First-principles data

With DFT-LDA, we obtain for rutile-type PdF2 (P42/mnm) (remark: without LO-TO splitting) a highest-frequency Γ mode without LO–TO splitting of 434 cm^-1.

Calculations on sodium lanthanum titanate (NaLaTi2O6) (No. 38) (biaxial ε∥ = +2.4%, (010) plane) with GGA-PBE yield an electron effective mass m* of 0.81 m_0.

Calculations on wurtzite AlP (P63mc) with GGA-PBEsol yield a polycrystalline shear modulus in the Voigt-Reuss-Hill approximation of 44.06 GPa, a Hill-averaged Young's modulus of 113.1 GPa, a C11 of 152.0 GPa, a C12 of 61.26 GPa and a C13 of 45.96 GPa.

With GGA-PBE, we obtain for tetragonal lead(II) titanate (No. 99) (+3.6% (100) biaxial strain, out-of-plane dimension fixed) (remark: doubtful: it includes the strain energy of another functional's geometry) an E_strained − E_unstrained of -8.509 meV/atom.

Calculations on TiWCo4 (No. 216) with MS2 (remark: doubtful: it includes the strain energy of another functional's geometry) yield a formation enthalpy of -0.1 eV/atom.

Calculations on Hg5Se2Te3 (R3m) with GGA-PBEsol yield a cell length a of 4.508 angstrom, a c-axis length of 55.14 angstrom, a calculated density of 7.926 g/cm³ and a mean nearest-neighbour distance of 2.724 angstrom.

With GGA-PBE, we obtain for Ge2Sb2Se2Te3 (No. 8) a cell length a of 13.43 angstrom, a b-axis length of 6.062 angstrom, a c-axis length of 9.284 angstrom, a calculated density of 5.566 g/cm³, a mean nearest-neighbour distance of 2.727 angstrom and a β (conventional cell) of 132.8 °.

With r²SCAN, we obtain for SbGa2As3 (No. 156) a formation enthalpy of -0.1 eV/atom.

Calculations on Ga3P2As (No. 44) with r2SCAN+D3(BJ) yield a calculated lowest direct bandgap of 1.579 eV.

With GGA-PBE, we obtain for MnZnOTe (No. 156) (biaxial ε∥ = -2%, (0001) plane) a cell length a of 3.833 angstrom, a c-axis length of 6.357 angstrom, a calculated density of 5.418 g/cm³, a mean nearest-neighbour distance of 2.183 angstrom, a shortest Te–neighbor distance in the first coordination shell of 2.564 angstrom and a longest Te bond length in the first coordination shell of 2.799 angstrom.

Calculations on Sn2S3Se (P3m1) with DFT-LDA (remark: doubtful: it includes the strain energy of another functional's geometry) yield a formation enthalpy of -0.5 eV/atom.

Calculations on CuIn5O8 (No. 216) (under uniaxial strain of +0.5% in the [001] direction) with r²SCAN yield a volume per atom of 13 Å³/atom.

Calculations on In3GaAl2N6 (No. 156) (under uniaxial strain of +1.5% in the [1-100] direction) with PBE0@PBE yield a calculated energy gap of 2.0 eV.

Calculations on TiGeO4 (No. 216) (under an applied pressure of 3 GPa) with BLYP yield a volume per atom of 23 Å³/atom.

Calculations on W2SSeTe2 (No. 156) (biaxial ε∥ = +3%, (0001) plane) with SevenNet-0+D3(BJ) (machine-learned potential) yield an E_strained − E_unstrained of 18.71 meV/atom and a half-trace of the in-plane stress tensor (compression negative) of 4.584 GPa.

Calculations on In2PAs (No. 156) (under uniaxial strain of -1% in the [0001] direction) with DFT-LDA (remark: without LO-TO splitting) yield a highest-frequency Γ mode without LO–TO splitting of 315 cm^-1.

Calculations on Pb2SnSe3 (No. 139) with rSCAN yield a volume per atom of 29 Å³/atom.

With HSE, we obtain for indium mononitride (InN) a calculated energy gap of 0.7 eV. Measurements on InN (P63mc) find a band gap of 0.7 eV (300 K, direct).

With GGA-PBE, we obtain for MnWCoNi (Fmmm) an electronic DOS g(EF) of 1.302 states/eV per atom.

Calculations on LiRuGa2 (No. 225) with r²SCAN yield a volume per atom of 14 Å³/atom. Experiment gives LiRuGa2 (Fm-3m) a volume of 14.03 Å³/atom (diffraction).

With GGA-PBEsol, we obtain for Li4NH (I41/a) (-1% biaxial strain in the (100) plane) an electron effective mass m* of 0.48 m_0.

Calculations on Ba2TiPbO6 (No. 225) with MACE-MPA-0 (machine-learned potential) yield a formation enthalpy of -2.5 eV/atom.

With r²SCAN, we obtain for MgZnSc4O8 (No. 216) (under uniaxial strain of -1.2% in the [001] direction) a calculated lowest direct bandgap of 4.175 eV.

With PBE+D4, we obtain for MgCdS2 (P3m1) (+4.5% uniaxial strain along [11-20]) a volume per atom of 24 Å³/atom.